First-principles data

[DFT-HSE06] RbYS₂ (R-3m), neutral V(S), 28-atom supercell: calculated largest spacing between adjacent energy levels near the Fermi level = 2.729 eV, calculated HOMO-LUMO gap = 0.601 eV, M_tot per cell = 0.000 μB, maximum site-projected spin moment = 0.000 μB [experiment: RbYS2 (R-3m): optical gap 4.04 eV (at room temperature, from photoluminescence excitation spectra, on an Eu-doped single crystal)]
[HSE06@PBE] altaite (PbTe), Se(Te), 1 of 16 replaced: calculated largest spacing between adjacent energy levels near the Fermi level = 0.767 eV, calculated HOMO-LUMO gap = 0.767 eV [experiment: undoped PbTe (Fm-3m): band gap 0.29 eV (bulk)]
[DFT-PBE] rock-salt ZnO, neutral Liᵢ, 32-atom supercell: calculated largest spacing between adjacent energy levels near the Fermi level = 0.929 eV, calculated HOMO-LUMO gap = 0.000 eV [experiment: undoped ZnO (hexagonal): band gap 3.3 eV (4 K, direct)]
[DFT-r2SCAN] HfTiO₄ (I4₁md): calculated largest spacing between adjacent energy levels near the Fermi level = 2.772 eV, calculated HOMO-LUMO gap = 2.772 eV [experiment: HfTiO4 (orthorhombic, Pbcn): optical gap 3.42 eV (nanostructure, nanocrystalline sputtered film, allowed indirect transition, optical transmission)]